Computed values

Ga3BP4 [P-4m2] by DFT-r2SCAN → formation enthalpy -0.34 eV atom⁻¹
Pt2Mo-type Ni2Mo by PET-OMAD-S (machine-learned potential) → average volume per atom 11.9 Å³ per atom
Sn5C4Si3 [P3m1] by DFT-HSE06 → theoretical band-gap energy 0.00 eV
rubidium tellurate [I4/mmm] by r2SCAN+D3(BJ) → direction-averaged hole mass mh (harmonic mean) 2.326 m₀
Cd2Zn3SSe4 [R3m], -4.5% biaxial strain in the (11-20) plane by DFT-r2SCAN → lowest optical phonon frequency at Γ (imaginary shown as negative) 23.78 cm⁻¹
SnCdPbTe3 [Imm2] by DFT-r2SCAN → formation enthalpy -0.38 eV atom⁻¹
vacancy-ordered double perovskite Rb2SnBr6 [Fm-3m] by DFT-PBEsol → theoretical Eg (direct) 1.127 eV
InAuNiPd [Pmmm], under biaxial strain of -3% in the (001) plane, other dimensions fixed by DFT-HSE06 → theoretical band-gap energy 0.00 eV
PtMnBr6 [R-3] by DFT-HSE06 (remark: not the ground state) → total magnetic moment per atom 0.62 Bohr magnetons per atom
Ni4CaO8 [R-3m], uniaxially strained by -1% along [0001] by PBEsol+DMFT → highest long-lived on-site d-electron moment in the paramagnetic (PM) phase 1.768 μB, largest instantaneous d-shell magnetic moment 1.836 μB
Al4ZnAu [I41/amd] by DFT-PBEsol → compression modulus 96 GPa
VTaCu6Te8 [P-4m2] by PET-OMat-S (machine-learned potential) → G_VRH 18.17 GPa, E_Hill 45.29 GPa, C11 55.42 GPa, C12 17.27 GPa, C13 17.14 GPa, C33 53.86 GPa
zinc metavanadate [Amm2], biaxially strained by +2% in the (001) plane by DFT-PBEsol → strain-induced change in total energy 5.790 meV/atom, avg. in-plane stress (+ = tension) 3.124 GPa
TaCuSi2 [P4/nmm] by BLYP → theoretical band-gap energy 0.00 eV
AlLa2Si2 [Immm] by vdW-DF-cx → average volume per atom 22.9 Å³ per atom
HgW3 [Pm-3n], at the lattice parameters of Ta3Hg by SevenNet-0 (machine-learned potential) (remark: without LO-TO splitting) → highest phonon wavenumber at q = 0 (without LO–TO splitting) 171 cm⁻¹
PtCaAs2O8 [C2/m], under biaxial strain of +2% in the (001) plane, other dimensions fixed by PBE0 → theoretical Eg (direct) 4.142 eV, strain-induced change in total energy 6.511 meV/atom, avg. in-plane stress (+ = tension) 3.871 GPa
Zn4YMg3 [P4/mmm] by DFT-r2SCAN → formation enthalpy -0.19 eV atom⁻¹
Ga2AlNa3O6 [C2/m] by DFT-HSE06 → theoretical band-gap energy 5.47 eV
In2GaAsSb2 [I-4m2] by DFT-PBEsol → compression modulus 49 GPa
Pt2Zr2S2Te5Se [Cm] by rVV10 → electronic DOS in a window of about ±0.4 eV centered on the Fermi energy 0.292 states/eV per atom, enthalpy of mixing ΔH_mix from the Pm end members ZrPtSSe3 and ZrPtSTe3 21.03 meV/atom
Al8As7Sb [P-4m2] by PET-OMat-S+D3(BJ) (machine-learned potential) → formation enthalpy -0.35 eV atom⁻¹
Zn2SiGeSe6 [R3], +0.75% uniaxial strain along [0001] by r2SCAN+D3(BJ) → strain-induced change in total energy 0.137 meV/atom, applied uniaxial stress (σ > 0 for tension) 0.262 GPa
NbCrSr2O6 [C2/m], uniaxially strained by +1% along [010] by DFT-r2SCAN (remark: not the ground state) → average volume per atom 12.3 Å³ per atom
CoMnSrP2 [I-4m2] by PET-OMat-S (machine-learned potential) (remark: without LO-TO splitting) → highest phonon wavenumber at q = 0 (without LO–TO splitting) 408 cm⁻¹
FeO2 [P42nm] by DFT-r2SCAN → average volume per atom 8.8 Å³ per atom [measured: FeO2 (P1): volume = 14.21 Å³/atom (diffraction)]
wurtzite gallium arsenide, biaxially strained by +3% in the (11-20) plane by GFN1-xTB (tight binding) (remark: without LO-TO splitting) → highest phonon wavenumber at q = 0 (without LO–TO splitting) 208 cm⁻¹ [measured: GaAs (P63mc): highest zone-centre phonon = 267 cm⁻¹ (nanostructure, Raman scattering at room temperature)]
CdSr2O3 [Imm2], under biaxial strain of +2.4% in the (001) plane, other dimensions fixed by SevenNet-l3i5 (machine-learned potential) (remark: without LO-TO splitting) → highest phonon wavenumber at q = 0 (without LO–TO splitting) 405 cm⁻¹
Zr4CB3 [P2/m] by DFT-HSE06 → electronic DOS in a window of about ±0.2 eV centered on the Fermi energy 0.341 states/eV per atom
LuAgSeTe [R-3m] by DFT-HSE06 → theoretical band-gap energy 1.99 eV
Mo2Si [I4/mmm] by DFT-r2SCAN → bulk resistivity × MFP, basal plane 9.943 10⁻¹⁶ Ω m², ρλ product along [001] 9.438 10⁻¹⁶ Ω m²
Mn2Zn2S3Te [Pm] by DFT-PBEsol → theoretical band-gap energy 0.00 eV